Simulation summary

[r²SCAN+D3(BJ)] monoclinic C2H4N2S2 (space group P21/c, No. 14): calculated lowest direct bandgap = 2.496 eV
[PBEsol] tetragonal Ga5IrZr (space group P4/mmm, No. 123), -1% biaxial strain in the (001) plane: electronic DOS in a window of about ±0.2 eV centered on the Fermi energy = 0.359 states/eV per atom, average in-plane stress (tensile positive) = -1.959 GPa
[r²SCAN+D3(BJ)] monoclinic S4Sc4SeTe (space group C2/m, No. 12): mh* (harmonic average over directions) = 0.350 m_0
[PBEsol] wolframite InO4Ta, -1% biaxial strain in the (010) plane: volume per atom = 12 A^3/atom [observed: unstrained InO4Ta (P2/c): volume 11.98 Å³/atom (diffraction)]
[LDA] hexagonal SSeSnZn (space group P63mc, No. 186), +0.5% biaxial strain in the (0001) plane: calculated lowest direct bandgap = 1.117 eV
[HSE06] Sr2Bi2O7 (space group C2/m), on the lattice of Ba2Bi2O7: lowest photon energy hν with α ≥ 10 μm⁻¹ = 2.806 eV, R at 589 nm = 12.73 %, refractive index at 589 nm = 2.110, optical extinction coefficient at a wavelength of 589 nm = 0.000, refractive index at 193 nm = 1.823, optical extinction coefficient at a wavelength of 193 nm = 0.629
[r2SCAN] MnNF (space group Pmn21), at 2 GPa: maximum distance from N to its first-shell neighbors = 1.828 angstrom, volumetric change = -1.276 %
[r²SCAN+D3(BJ)] trigonal S5TeTi3 (space group P31m, No. 157), on the lattice of Hf3S5Te: average distance from each atom to its closest neighbor = 2.490 angstrom, average distance from the Ti site to its 6 nearest neighbors = 2.529 angstrom
[HSEsol] HfTa2Zn3 (space group P4/mmm): volume per atom = 16 A^3/atom
[r²SCAN+D4] monoclinic C8H8N2O2 (space group C2/c, No. 15), at 1.5 GPa: volume per atom = 8 A^3/atom [observed: C8H8N2O2 (C2/c) at ambient pressure: volume 9.38 Å³/atom (133 K, diffraction)]
[HSE06+D3] monoclinic C2H8MgN2O4S2 (space group P21/c, No. 14), at 2 GPa: calculated band gap = 5.4 eV
[PBEsol] V5MoFe4 (space group P4/mmm) (remark: doubtful): magnetic moment = 0.2 μB/atom
[r2SCAN] monoclinic BiCs4O5P (space group Cm, No. 8): enthalpy of formation = -1.8 eV per atom
[LDA] rock-salt InTe: electronic DOS in a window of about ±0.2 eV centered on the Fermi energy = 0.433 states/eV per atom, mean Fermi velocity ⟨vF⟩ = 10.70 10⁵ m/s
[PBEsol] MnP-type SV, -2.4% biaxial strain in the (010) plane, other dimensions held: electronic DOS in a window of about ±0.2 eV centered on the Fermi energy = 0.831 states/eV per atom, total energy per atom referenced to zero strain = 21.86 meV atom⁻¹, average in-plane stress (tensile positive) = -11.72 GPa
[HSE06] Zr2Mn3In (space group R-3m), at 5 GPa: electronic DOS in a window of about ±0.2 eV centered on the Fermi energy = 0.462 states/eV per atom
[WC] orthorhombic As5Ga3In2 (space group Imm2, No. 44), +2% biaxial strain in the (001) plane: volume per atom = 26 A^3/atom
[r2SCAN] rhombohedral COSe (space group R3m, No. 160) (remark: doubtful: it includes the strain energy of another functional's geometry): enthalpy of formation = -0.4 eV per atom
[r2SCAN] monoclinic O12Rh2Y5 (space group C2/m, No. 12), at 16 GPa: electronic DOS in a window of about ±0.4 eV centered on the Fermi energy = 0.221 states/eV per atom, spin polarization near the Fermi level = -81.95 %, maximum site-projected spin moment = 0.753 μB
[MEAM (force field)] monoclinic CoFe4Mn3 (space group P2/m, No. 10): Voigt–Reuss–Hill shear modulus = 68.52 GPa, polycrystalline Young's modulus (Hill) = 180.9 GPa, Poisson's ratio from the Hill-averaged bulk and shear moduli = 0.320, longitudinal wave velocity of the polycrystalline aggregate = 5.741 km/s, vt (polycrystal) = 2.954 km/s, elastic Debye temperature θD = 432.4 K
[r2SCAN] cubic antiperovskite Ca3GeO (space group Pm-3m, No. 221), at 3 GPa: volume per atom = 20 A^3/atom [observed: Ca3GeO (Pm-3m) at ambient pressure: volume 21.14 Å³/atom (diffraction)]
[rev-vdW-DF2] trigonal S2Se2Te2Zr3 (space group P3m1, No. 156): electronic DOS in a window of about ±0.2 eV centered on the Fermi energy = 0.255 states/eV per atom
[PET-OMAD-S (machine-learned potential)] TiIrSi (space group Pnma), -0.5% uniaxial strain along [001]: total energy per atom referenced to zero strain = 0.315 meV atom⁻¹, uniaxial stress (+ tensile, − compressive) = -1.377 GPa
[HSE06] tetragonal Cu2NaS4V (space group P-42m, No. 111), +2.4% uniaxial strain along [110]: calculated band gap = 2.0 eV